Simulation summary

We ran PBEsol on ordered In0.2Ga0.8(100) surface (P4/nbm) (5.7-Å-thick slab) and found that its γ_surf is 0.70 J/m2.
We ran HSE06@PBE on HfMgN2(110) surface (I-42d) (3.4-Å-thick slab) and found that its calculated band gap Eg is 2.36 eV.
We ran r2SCAN on a neutral Zr-on-Ti antisite (site 2 of 2) in HfZrTi2O8 (P2) (24-atom cell, from the pure elements) and found that its defect formation enthalpy ΔHf is -1.21 eV.
When the (010) surface of LiGaS2 (Pna21) (7.9 Å film) is calculated with LDA (remark: doubtful: it includes the strain energy of another functional's geometry), the γ_surf is 0.61 J/m2.
We ran PET-OMAD-S (machine-learned potential) on ordered Nb0.5Ta0.5Mo(110) surface (Fm-3m) (6.8-Å-thick slab) and found that its γ_surf is 2.82 J/m2.
When Ga2RuLi(110) surface (Fm-3m) (6.4-Å-thick slab) is calculated with r2SCAN, the work function is 4.39 eV.
When GaP(110) surface (21.1-Å-thick slab) is calculated with PBEsol, the CBM depth below vacuum is 4.33 eV. Measurements on it find an electron affinity of 3.74 eV ((110) face, photoemission ionisation energy less the band gap).
When ZnCdSeTe (R3m) is calculated with HSEsol, the calculated widest gap in the density of states around EF is 1.557 eV and the calculated HOMO-LUMO energy gap ΔEHL is 1.557 eV.